Ba3GeO5 (#140) ((001)-plane biaxial strain: +1%) was studied in DFT-PBE, where its lattice parameter a equals 7.484 Å, its c-axis length equals 11.64 Å, its calculated density equals 5.755 g/cc, its mean nearest-neighbour distance equals 2.208 Å, its shortest Ba–X distance (X in the first shell) equals 2.654 Å and its maximum distance from Ba to its first-shell neighbors equals 3.113 Å. As measured, unstrained Ba3GeO5 (tetragonal) has a density of 5.79 g/cm³.
Within DFT-PBEsol, InAl2As3 (#21) (+0.8% axial strain in the [010] direction) is found to have a lattice parameter a of 5.796 Å, a cell length b of 17.56 Å, a c-axis length of 5.793 Å, a calculated density of 4.435 g/cc, a mean nearest-neighbour distance of 2.493 Å and a shortest Al–X distance (X in the first shell) of 2.466 Å.
Sc2Nb2AuAg (#1) (Cm site ordering) was studied in DFT-PBE, where its lattice parameter a equals 3.023 Å, its cell length b equals 6.032 Å, its c-axis length equals 6.698 Å, its calculated density equals 8.327 g/cc and its mean nearest-neighbour distance equals 2.966 Å.
HfZr3S8 (I-42m) (at 0.5 GPa) was studied in DFT-PBE, where its lattice parameter a equals 6.232 Å, its c-axis length equals 12.84 Å, its calculated density equals 4.718 g/cc, its mean nearest-neighbour distance equals 2.515 Å, its shortest S–X distance (X in the first shell) equals 2.449 Å and its maximum distance from S to its first-shell neighbors equals 2.737 Å.
Sr2RuSnO6 (#123) (at 2 GPa) was studied in DFT-PBE (remark: not the ground state), where its lattice parameter a equals 4.000 Å, its c-axis length equals 8.156 Å, its calculated density equals 6.250 g/cc, its mean nearest-neighbour distance equals 2.163 Å, its shortest O–X distance (X in the first shell) equals 2.000 Å and its maximum distance from O to its first-shell neighbors equals 2.073 Å.
Within r2SCAN+D3(BJ), Al2Ge4O11 (#2) (+1% axial strain in the [010] direction) is found to have a lattice parameter a of 5.271 Å, a cell length b of 5.352 Å, a c-axis length of 9.425 Å, a calculated density of 3.765 g/cc, a mean nearest-neighbour distance of 1.738 Å and a shortest O–X distance (X in the first shell) of 1.691 Å.
Within DFT (r2SCAN), Ta4WTiC6 (C2/m) (-2.4% biaxial strain in the (100) plane) is found to have a lattice parameter a of 5.497 Å, a cell length b of 9.170 Å, a c-axis length of 5.295 Å, a calculated density of 13.51 g/cc, a mean nearest-neighbour distance of 2.178 Å and a shortest W–X distance (X in the first shell) of 2.190 Å.
Within DFT-PBEsol, ordered PtSi0.25Ge0.75 (#6) ((100)-plane biaxial strain: +0.5%) is found to have a lattice parameter a of 5.679 Å, a cell length b of 3.699 Å, a c-axis length of 6.066 Å, a calculated density of 13.37 g/cc, a mean nearest-neighbour distance of 2.464 Å and a shortest Ge–X distance (X in the first shell) of 2.482 Å.
Within DFT (r2SCAN), Ti5NbN6 (#164) (+1.5% axial strain in the [1-100] direction) is found to have a lattice parameter a of 3.041 Å, a c-axis length of 14.82 Å, a calculated density of 5.878 g/cc, a mean nearest-neighbour distance of 2.125 Å, a shortest Ti–X distance (X in the first shell) of 2.106 Å and a maximum distance from Ti to its first-shell neighbors of 2.146 Å.
Within DFT (r2SCAN), MgCd2Se3 (P21) (+0.5% uniaxial strain along [010]) is found to have a lattice parameter a of 4.293 Å, a cell length b of 6.987 Å, a c-axis length of 11.41 Å, a calculated density of 4.802 g/cc, a mean nearest-neighbour distance of 2.603 Å and a shortest Cd–X distance (X in the first shell) of 2.653 Å.
VReSTe3 (#156) (at 3 GPa) was studied in r2SCAN+D3(BJ), where its lattice parameter a equals 3.402 Å, its c-axis length equals 12.69 Å, its calculated density equals 8.511 g/cc, its mean nearest-neighbour distance equals 2.566 Å, its shortest V–X distance (X in the first shell) equals 2.346 Å and its maximum distance from V to its first-shell neighbors equals 2.346 Å.
Within DFT-PBEsol, Pb2SnSe3 (#47) (at 1.5 GPa) is found to have a lattice parameter a of 3.641 Å, a cell length b of 7.291 Å, a c-axis length of 10.94 Å, a calculated density of 8.805 g/cc, a mean nearest-neighbour distance of 3.134 Å and a shortest Pb–X distance (X in the first shell) of 3.145 Å.
Within PBE+D3(BJ), ordered MoS1.5Se0.5 (#156) is found to have a lattice parameter a of 3.179 Å, a c-axis length of 12.23 Å, a calculated density of 5.694 g/cc, a mean nearest-neighbour distance of 2.421 Å, a shortest S–X distance (X in the first shell) of 2.396 Å and a maximum distance from S to its first-shell neighbors of 2.406 Å.
Mg5HgSTe2Se3 (#8) ((100)-plane biaxial strain: -2.4%) was studied in DFT-PBEsol, where its lattice parameter a equals 16.21 Å, its cell length b equals 4.211 Å, its c-axis length equals 9.979 Å, its calculated density equals 4.256 g/cc, its mean nearest-neighbour distance equals 2.569 Å and its shortest S–X distance (X in the first shell) equals 2.477 Å.
Within DFT-PBEsol, VMoN2 (#164) ((0001)-plane biaxial strain: +1.5%) is found to have a lattice parameter a of 2.821 Å, a c-axis length of 5.404 Å, a calculated density of 7.796 g/cc, a mean nearest-neighbour distance of 2.092 Å, a shortest V–X distance (X in the first shell) of 2.067 Å and a maximum distance from V to its first-shell neighbors of 2.067 Å.
Within DFT-PBEsol, ordered Mg0.5Zn0.5Te (#160) is found to have a lattice parameter a of 4.401 Å, a c-axis length of 21.83 Å, a calculated density of 4.693 g/cc and a mean nearest-neighbour distance of 2.667 Å.
Ag3Zn (#221) was studied in DFT-PBE, where its lattice parameter a equals 4.088 Å, its calculated density equals 9.456 g/cc and its mean nearest-neighbour distance equals 2.890 Å.
CrTiNbN3 (#164) (+2.4% axial strain in the [0001] direction) was studied in DFT-PBEsol, where its lattice parameter a equals 2.985 Å, its c-axis length equals 14.76 Å, its calculated density equals 6.845 g/cc, its mean nearest-neighbour distance equals 2.101 Å, its shortest N–X distance (X in the first shell) equals 2.057 Å and its maximum distance from N to its first-shell neighbors equals 2.187 Å.
Within DFT-PBEsol, ordered Cd0.5Zn0.5O (#156) ((0001)-plane biaxial strain: -1%) is found to have a lattice parameter a of 3.346 Å, a c-axis length of 5.690 Å, a calculated density of 6.314 g/cc, a mean nearest-neighbour distance of 2.013 Å, a shortest Cd–X distance (X in the first shell) of 2.160 Å and a maximum distance from Cd to its first-shell neighbors of 2.190 Å.
Zr2WTiSi4 (#6) (-2.4% axial strain in the [100] direction) was studied in DFT (r2SCAN), where its lattice parameter a equals 4.995 Å, its cell length b equals 3.767 Å, its c-axis length equals 6.705 Å, its calculated density equals 6.935 g/cc, its mean nearest-neighbour distance equals 2.511 Å and its shortest Si–X distance (X in the first shell) equals 2.392 Å.
ordered Ga0.4Al0.6N (#160) was studied in DFT-PBEsol, where its lattice parameter a equals 3.130 Å, its c-axis length equals 38.32 Å, its calculated density equals 4.451 g/cc, its mean nearest-neighbour distance equals 1.902 Å, its shortest Al–X distance (X in the first shell) equals 1.887 Å and its maximum distance from Al to its first-shell neighbors equals 1.909 Å.
Within DFT-PBE, Na2Li2TeSe3 (#156) (at 0.5 GPa) is found to have a lattice parameter a of 4.531 Å, a c-axis length of 10.80 Å, a calculated density of 3.671 g/cc and a mean nearest-neighbour distance of 2.738 Å.
Within DFT-PBE, BaTiO3 (Amm2) (-1.6% uniaxial strain along [100]) is found to have a lattice parameter a of 3.918 Å, a cell length b of 5.854 Å, a c-axis length of 5.917 Å, a calculated density of 5.706 g/cc, a mean nearest-neighbour distance of 2.059 Å and a shortest Ba–X distance (X in the first shell) of 2.786 Å. As measured, BaTiO3 (Amm2) has a = 3.986, b = 5.674, c = 5.69 Å (diffraction, on the paper's own axes). As measured, unstrained BaTiO3 (phase not stated) has a density of 6.02 g/cm³ (with 0.45 wt% Fe2O3).
Within DFT-PBE, In2GaAlSb4 (#111) is found to have a lattice parameter a of 6.418 Å, a c-axis length of 6.454 Å, a calculated density of 5.081 g/cc and a mean nearest-neighbour distance of 2.754 Å.